Calculated properties

MACE-MPA-0 (machine-learned potential) gives MoNiAs in P-62m, no. 189 a single-crystal elastic constant C44 of 75.31 GPa, a Poisson's ratio (Voigt–Reuss–Hill average) of 0.373, an aggregate compressional wave velocity VP of 5.924 km/s, a polycrystalline shear wave velocity of 2.666 km/s and a θD from the mean sound velocity of 376.8 K.

rVV10 predicts that CoAsO4 in C2/m, no. 12 has an electron effective mass of 1.03 m_0.

SevenNet-l3i5 (machine-learned potential) gives CrCdAlF6 in P312, no. 149 (remark: doubtful: it relaxed to a cell whose proportions differ from the given one's by over 8%) a single-crystal elastic constant C11 of 80.53 GPa, a single-crystal elastic constant C12 of 105.9 GPa, a single-crystal elastic constant C13 of 66.93 GPa, a single-crystal elastic constant C33 of 96.31 GPa and a single-crystal elastic constant C44 of -305.7 GPa.

DFT (PBEsol) gives Sb2Al3P5 in I-4m2, no. 119 (at 3 gigapascals) (remark: without LO-TO splitting) a highest optical phonon frequency at Γ of 469 cm-1.

DFT (PBEsol) gives YAlO2S in P4mm, no. 99 a single-crystal elastic constant C33 of 176.6 GPa, a single-crystal elastic constant C44 of 47.89 GPa, a Poisson's ratio (Voigt–Reuss–Hill average) of 0.268, an aggregate compressional wave velocity VP of 7.222 km/s, a polycrystalline shear wave velocity of 4.064 km/s and a θD from the mean sound velocity of 553.4 K.

DFT (PBEsol) predicts that ordered Al0.5In1.5SbBi in Fmm2, no. 42 has a VRH shear modulus G of 18.23 GPa, a polycrystalline Young's modulus (Hill) of 47.65 GPa, a largest normal-mode wavenumber at the simulation cell's Brillouin-zone center of 280.2 cm-1, a ΔH_mix relative to In2SbBi (P-4m2) and Al2SbBi (P-4m2) of 2.572 meV/atom, a Poisson's ratio (Voigt–Reuss–Hill average) of 0.307 and an aggregate compressional wave velocity VP of 3.254 km/s.

DFT (r2SCAN) gives SnGeO3 in R3, no. 146 (remark: doubtful: it includes the strain energy of another functional's geometry) a ΔH_mix relative to Sn2O3 (R-3) and Ge2O3 (R-3) of 18.61 meV/atom.

MACE-MPA-0 (machine-learned potential) predicts that Ga3AlN3As in Cm, no. 8 has a formation energy per atom of -0.43 eV/atom.

PET-OMat-S (machine-learned potential) predicts that NiFe5 in P2/m, no. 10 (remark: without LO-TO splitting) has a highest optical phonon frequency at Γ of 309 cm-1.

DFT (PBEsol) gives Nb6VAl in Pm-3, no. 200 a bulk resistivity at room temperature of 80.0 uOhm cm.

hybrid DFT (HSE06) gives LiO4Cl in I-42m (remark: doubtful: it relaxed to a cell whose proportions differ from the given one's by over 8%) a formation energy per atom of -0.59 eV/atom. In experiments on LiO4Cl (Pnma), the formation enthalpy is -382.2 kJ/mol (298 K).

DFT (r2SCAN) predicts that ordered Sc0.25Ga0.5Al0.25N in I-4, no. 82 has an electron effective mass of 0.42 m_0.

r²SCAN+rVV10+SOC gives Mo2PdTe3Se3 in R3, no. 146 a theoretical VBM–CBM gap of 0.00 eV.

DFT (PBEsol) predicts that Ba2MgF6 in I4/mmm, no. 139 has a theoretical VBM–CBM gap of 6.97 eV.

rev-vdW-DF2 predicts that ordered Hf0.5Zr0.5Au in P4mm, no. 99 has a density of states within about 0.2 eV of the Fermi energy of 0.519 states/eV per atom and a mean Fermi speed of 4.684 10⁵ m/s.

HSEsol predicts that 3R-tungsten(IV) sulfide has a theoretical VBM–CBM gap of 1.53 eV. As measured, WS2 (R3m) has an optical gap of 2.07 eV (3R).

HISS gives B2 VRu in Pm-3m, no. 221 an atomic volume of 13.0 Å3/atom. Experimentally, it has a volume of 13.37 Å³/atom (diffraction).

HISS predicts that TaRuNi4 in F-43m, no. 216 has a theoretical VBM–CBM gap of 0.00 eV.

DFT (r2SCAN) predicts that ordered Mo0.25W0.75 in P2/m, no. 10 (keeping the TiW3 lattice) has a density of states within about 0.2 eV of the Fermi energy of 0.429 states/eV per atom, a mean Fermi speed of 7.966 10⁵ m/s, a free-carrier plasma energy averaged over all directions of 7.623 eV and an orientation-averaged ρλ product of 8.056 10⁻¹⁶ Ω m².

HSE12+SOC predicts that Ti5NbRh2 in P-4m2 has a density of states within about 0.2 eV of the Fermi energy of 0.704 states/eV per atom.

DFT (LDA) predicts that RbNaLiSb in R3m, no. 160 (remark: doubtful: it includes the strain energy of another functional's geometry) has a formation energy per atom of -0.47 eV/atom.

DFT (r2SCAN) predicts that NbRuRhPt in Pmmm, no. 47 has an electron-phonon coupling parameter of 0.262 and a conduction-electron mean free path at 300 K of 12.67 nm.

hybrid DFT (HSE06) predicts that In4NAs3 in Amm2, no. 38 (keeping the In4NP3 lattice) has a theoretical VBM–CBM gap of 0.00 eV.

DFT (LDA) predicts that LaMgAsO in P4/nmm, no. 129 has an electron effective mass of 0.41 m_0.